Crystal, Space group, Case, Method, Remark, Magnetic moment [μB/atom], experimental value
MgTi2O4 spinel, #227, -, DFT-PBE, doubtful, 0.10, -
Sr4CoTaO8, Cmmm, -, PBE+U, -, 0.00, -
NaFeSn2O6, #15, ferromagnetic order, DFT-PBE, -, 0.50, -
BaMn2B2O7, #1, -, DFT-r2SCAN, -, 0.67, -
NaLiVO2, Cm, -, DFT-PBE, -, 0.00, -
Mn5O8, #12, "(001) biaxial strain, ε = +2%", DFT-PBEsol, doubtful: this method may have relaxed the cell to another structure than the given one, 0.08, -
CoPt, #221, -, RPBE, -, 1.18, "CoPt (tetragonal, P4/mmm): saturation moment per atom 1.18 μB (low temperature)"
bcc Fe, Im-3m, -, DFT-PBEsol, -, 2.13, saturation moment per atom 2.2 μB (bcc)
Ba2ZrRuO6, #225, "(001) biaxial strain, ε = -1%", DFT-PBEsol, -, 0.20, -
La2TiVO6, #225, -, DFT-HSE06, -, 0.30, -
Ba3Ir2MnO9, P63/mmc, -, PBE+U, -, 0.31, -
ordered W0.5Mo0.5Zn6, #166, "(0001) biaxial strain, ε = -1.5%", DFT-PBEsol, -, 0.00, -
Co6AgNi, #187, -, DFT-PBEsol, -, 1.35, -
HfZrCo6B, #99, "(100) biaxial strain, ε = -1.2%", DFT-PBE, -, 0.30, -
MgCd2MnS4, #6, shear strain of +5.4% between the [100] and [001] directions, DFT-PBE, -, 0.62, -
In2MnPbTe4, I-42m, -, DFT-PBEsol, -, 0.00, -
Cu2NCl, #156, -, MS2, -, 0.19, -
CaYMn2O6, #31, -, DFT-r2SCAN, -, 0.70, -
CoNiCuAl3, #6, "(010) biaxial strain, ε = -0.75%", DFT-PBEsol, -, 0.07, -
SbFeO3, #161, -, WC, not the ground state, 0.97, -
Ce2CoAgIn, #26, "(100) biaxial strain, ε = +1%", DFT-PBE, -, 0.05, -
Fe6PtPd5, #123, -0.8% axial strain in the [100] direction, DFT-PBE, -, 1.62, -
Heusler Co2FeSi, -, -, DFT-r2SCAN, -, 1.50, "saturation moment per atom 1.48 μB (1.8 K, SQUID magnetometry)"
Heusler TiCo2Sn, #225, +1% axial strain in the [110] direction, DFT-PBEsol, -, 0.50, unstrained TiCo2Sn (Fm-3m): saturation moment per atom 0.5275 μB